Computed values

ordered Sn0.5Si0.5O2 (Cmmm, No. 65); DFT (PBEsol) (remark: without LO-TO splitting); highest phonon wavenumber at q = 0 (without LO–TO splitting): 826 cm⁻¹
Cl6CuInRb2 (Fm-3m, No. 225); DFT (PBEsol); N(E) within ~0.2 eV of EF: 0.166 states/eV per atom
LuF3 (lutetium fluoride) (P-3m1, No. 164); DFT-LDA (remark: without LO-TO splitting); highest phonon wavenumber at q = 0 (without LO–TO splitting): 461 cm⁻¹ [measured: LuF3 (Pnma): highest zone-centre phonon = 528 cm⁻¹ (295 K, polarized Raman)]
Mn8SiZr3 (P3m1, No. 156), spins ferromagnetic; DFT (PBEsol); atomic volume: 13.1 Å³/atom
ordered In0.5Al0.5P0.5Sb0.5 (R3m, No. 160), on the lattice of InGaPSb; DFT (PBE); nearest-neighbor distance averaged over all atoms: 2.598 angstrom; average Al-site bond length (4 nearest neighbors): 2.590 angstrom
CdTe (cadmium telluride), -1.2% biaxial strain in the (001) plane; DFT (PBE); elastic strain energy: 1.441 meV per atom; ⟨σ∥⟩ (tension positive): -0.465 GPa
V2O5 (Pmmn), -1% uniaxial strain along [100]; PET-OMAD-S (machine-learned potential) (remark: doubtful: it relaxed to a cell whose proportions differ from the given one's by over 8%); atomic volume: 12.8 Å³/atom [measured: unstrained V2O5 (Pmmn): volume = 12.91 Å³/atom (diffraction)]
ordered CaZr0.5Ti0.5O3 (P4/mmm, No. 123); DFT (PBE) (remark: doubtful); harmonic average of the effective mass of holes over crystal directions: 1.488 m_e
NbP (I41md), -0.5% biaxial strain in the (001) plane; r2SCAN meta-GGA; calculated bandgap energy: 0.00 eV [measured: unstrained NbP (I41md): band gap = 0 eV (a metal, no gap)]
AgMgY6 (P-6m2, No. 187); SevenNet-l3i5 (machine-learned potential); lowest Γ-point phonon frequency excluding acoustic modes (imaginary reported as negative): -77.11 cm⁻¹
ordered WSe1.5Te0.5 (Pmn2_1, No. 31); PBE+D3(BJ); enthalpy of formation: -0.42 eV/atom
Se8Sn3Zr (R-3m, No. 166); DFT-LDA (remark: doubtful); N(E) within ~0.4 eV of EF: 0.270 states/eV per atom
Hf2PtS8Sn (P2/m, No. 10); r2SCAN+rVV10 (remark: doubtful: it includes the strain energy of another functional's geometry); enthalpy of formation: -1.22 eV/atom
CoF7TlZr (Cmcm, No. 63); r2SCAN meta-GGA; total magnetic moment per atom: 0.30 Bohr magnetons per atom
BCo2Ni (Pnma, No. 62); SCAN; N(E) within ~0.4 eV of EF: 0.727 states/eV per atom; spin polarization around the Fermi energy: -55.84 %; largest single-site spin moment (m_max): 1.499 Bohr magnetons
layered hexagonal AlN (P63/mmc), at 10 GPa; LDA (VWN) (remark: doubtful: it includes the strain energy of another functional's geometry); enthalpy difference with respect to wurtzite: 50.20 meV per atom
Nb2O9Te2 (Fdd2, No. 43); r2SCAN meta-GGA; me*: 1.15 m_e
HfIrO8Ru2 (Pmmm, No. 47), +1.5% biaxial strain in the (100) plane; DFT (PBEsol); N(E) within ~0.4 eV of EF: 0.596 states/eV per atom
ordered W0.5Mo0.5 (R-3m, No. 166); revTPSS (remark: doubtful: it includes the strain energy of another functional's geometry); energy relative to the Cmmm ordering: -0.695 meV per atom
alpha-quartz silica, +1% biaxial strain in the (0001) plane, other dimensions held; DFT-LDA; elastic strain energy: 0.269 meV per atom; ⟨σ∥⟩ (tension positive): 0.798 GPa
Mg3V5Fe (C2); DFT (PBE); largest single-site spin moment (m_max): 1.780 Bohr magnetons
Ge2N2O (Imm2, No. 44); PBE+D3; calculated direct gap Eg,dir: 3.045 eV
calcite-type gallium borate (R-3c, No. 167), -1% uniaxial strain along [1-100]; DFT-LDA; me*: 0.63 m_e
Al8BaEu (Cmmm, No. 65); DFT (PBE); total magnetic moment per atom: 0.69 Bohr magnetons per atom
AlGa5P6 (C222, No. 21), +2.4% biaxial strain in the (001) plane, other dimensions held; PBEsol+D3(BJ); me*: 0.31 m_e
zinc-blende SiGe (F-43m), +1.5% biaxial strain in the (001) plane; GW (G0W0@PBE); calculated bandgap energy: 0.80 eV [measured: Si0.5Ge0.5 (alloy, amorphous): optical gap = 1.43 eV (film, hydrogenated a-Si,Ge:H, about 50 at.% Ge, magnetron sputtered, Tauc plot)]
F6NaNi3O2 (P2_1/c, No. 14); PBE+U; total magnetic moment per atom: 0.58 Bohr magnetons per atom
NiS6SiY2 (P4/mmm, No. 123); r2SCAN meta-GGA; atomic volume: 18.5 Å³/atom
ordered Mg0.5Zn0.5Se0.25Te0.75 (Pmm2, No. 25), +3.6% shear strain between [001] and [010]; DFT (PBE); lowest Γ-point phonon frequency excluding acoustic modes (imaginary reported as negative): 47.74 cm⁻¹
Mo2ReSe8W (Pmm2, No. 25), -1% biaxial strain in the (010) plane; optB88-vdW; atomic volume: 21.1 Å³/atom
ClCs2I5Sn (I4mm, No. 107), at 2 GPa; PET-OMat-S (machine-learned potential); atomic volume: 39.9 Å³/atom
O2PbSnSr6 (P4/mmm, No. 123), P4/mmm order with 67% unlike pairs; DFT (PBE); energy relative to the Fm-3m ordering: -0.129 meV per atom